Formula  Symmetry  System  Method  Remark  Result  measured
Mg7S2Se3Te2  R3m  -  PET-OMAD-S (machine-learned potential)  -  minimum optical phonon frequency ω_min at the Γ point (imaginary modes negative) 20.08 cm⁻¹  -
NiAs-type barium oxide  P63/mmc  biaxially strained by -1% in the (10-10) plane  DFT-r2SCAN  -  cell volume per atom 20 A^3/atom  -
orthorhombic scandium phosphate (ScPO4)  Cmmm  -  HSEsol  -  calculated bandgap energy 2.9 eV  ScPO4 (I41/amd): optical gap 7.5 eV (powder, exciton peak in VUV luminescence excitation spectrum)
hexagonal SrHOBr  P63mc  -  vdW-DF2  -  compression modulus 35 GPa  -
hexagonal Hf2GaN  P63/mmc  -  DFT-r2SCAN  without LO-TO splitting  ω_max(Γ) 533 cm⁻¹  -
rhombohedral CdHg2Zn2Se5  R3m  +3.6% (0001) biaxial strain, out-of-plane dimension fixed  DFT-PBEsol  -  strain energy Es 23.64 meV atom⁻¹; mean in-plane stress (negative in compression) 3.745 GPa  -
tetragonal LaScMo10  I4/mmm  -  DFT-PBEsol  -  compression modulus 178 GPa  -
cubic LiZrRuP  F-43m  -  PET-OMAD-S (machine-learned potential)  -  cell volume per atom 14 A^3/atom  -
BeGaAlSe4  I-4  -  WC  -  formation energy from the elements -0.7 eV/atom  -
orthorhombic InB3PSb3  Pmm2  -  DFT-PBEsol  -  minimum optical phonon frequency ω_min at the Γ point (imaginary modes negative) 25.50 cm⁻¹  -
monoclinic VTiSiGe3  C2  -  MS0  doubtful: it includes the strain energy of another functional's geometry  formation energy from the elements -0.3 eV/atom  -
tetragonal ScZrCoZn  P4mm  -  HISS  -  electronic DOS in a window of about ±0.4 eV centered on the Fermi energy 0.460 states/eV per atom; spin polarisation of the electronic states near the Fermi level 9.71 %; largest atomic spin magnetic moment 1.803 μ_B  -